Calculated properties

rev-vdW-DF2 gives W3SSe5 in Cm a volume per atom of 20.5 Å3/atom. r2SCAN gives AgInSe2 in P42/m a volume per atom of 33.6 Å3/atom. In experiments on AgInSe2 (I-42d), the volume is 27.00 Å³/atom (diffraction). MACE-MPA-0 (machine-learned potential) predicts that Ni3Pt4Cu in I4/mmm has a volume per atom of 13.5 Å3/atom. PET-OMat-S (machine-learned potential) predicts that Ti2TaZrSi4 in Pmmm has a volume per atom of 15.9 Å3/atom. PET-OMAD-S (machine-learned potential) predicts that Al3NiY in Pnma (+0.75% axial strain in the [010] direction) has a volume per atom of 17.2 Å3/atom. LAK predicts that Al2MoTi3 in P4/mmm (at a pressure of 2 GPa) has a volume per atom of 16.3 Å3/atom. r2SCAN gives HgAgPS2O2 in C2 a volume per atom of 19.6 Å3/atom. PET-MAD-S 1.6+D3(BJ) (machine-learned potential) predicts that tetrafluoromethane in Fdd2 has a volume per atom of 12.4 Å3/atom. Experiment gives CF4 (C2/c) a volume of 13.32 Å³/atom (diffraction).